Simulation summary

* orthorhombic BaH2: HSE06@PBE computed smallest direct gap 4.423 eV
* InGaN2, (11-20) film, about 8 Å thick (on the ordered crystal's own axes), with Y for the outermost In: HSE06@PBE computed smallest direct gap 2.300 eV
* BN [Fmm2, no. 42], ultrathin sheet, 1L: PBE0@PBE computed smallest direct gap 6.856 eV [experimental value: BN (hexagonal layered, P63/mmc): smallest direct gap 6.36 eV (film, 300 K, photocurrent excitation spectroscopy)]
* CdI2-type SnSe2, ultrathin sheet, 2-layer-thick film: vdW-DF-cx computed smallest direct gap 0.876 eV [experimental value: bulk SnSe2 (CdI2 type (C6), P-3m1): smallest direct gap 1.62 eV (direct transition, optical absorption)]
* CuPt-ordered In0.5Ga0.5P(11-20) slab [R3m, no. 160], 7.9 Å thick: HSE06@PBE computed smallest direct gap 1.513 eV [experimental value: bulk In0.5Ga0.5P (CuPt-ordered, R3m): band gap 1.8 eV (298 K, approximate, spontaneously ordered sample)]
* GeSSe [P3m1, no. 156], ultrathin sheet, 1L: TPSS (remark: doubtful: the gap is so narrow that the bands may be crossed or inverted) computed smallest direct gap 0.766 eV
* CsInTe3 [P21/c, no. 14]: HSE06@PBE computed smallest direct gap 1.814 eV
* ordered Zr0.5Ti0.5O2(010) slab [P2/c, no. 13], 11.0 Å thick: HSE06 computed smallest direct gap 4.372 eV [experimental value: bulk Zr0.5Ti0.5O2 (alloy, Pbcn): band gap 3.65 eV (diffuse reflectance at room temperature)]
* InGaSSe [R3m, no. 160], ultrathin sheet, 2-layer-thick film: PBE0@PBE computed smallest direct gap 2.679 eV
* GeC [P-6m2, no. 187], ultrathin sheet, 2-layer-thick film: rSCAN computed smallest direct gap 1.880 eV
* ZrSnS4(110) slab [Imma, no. 74], 10.3 Å thick: HSE06@PBE computed smallest direct gap 2.006 eV
* ZnSe, (110) film, about 12 Å thick, with O for the outermost Se: HSE06@PBE computed smallest direct gap 1.407 eV
* ordered In0.5Ga0.5Se [P3m1, no. 156], ultrathin sheet, 2-layer-thick film: PBE0@PBE computed smallest direct gap 2.363 eV
* ordered Hf0.5Zr0.5O2(010) slab [Pc, no. 7], 5.0 Å thick: PBEsol computed smallest direct gap 3.548 eV
* α-Bi(11-20) slab, 6.9 Å thick: PBE computed smallest direct gap 0.406 eV [experimental value: bulk Bi (R-3m): smallest direct gap 0.01 eV (semimetal, gap at L point, approximate)]
* ordered Sn0.5Ge0.5O2 [P21/c, no. 14]: HSE06@PBE computed smallest direct gap 2.554 eV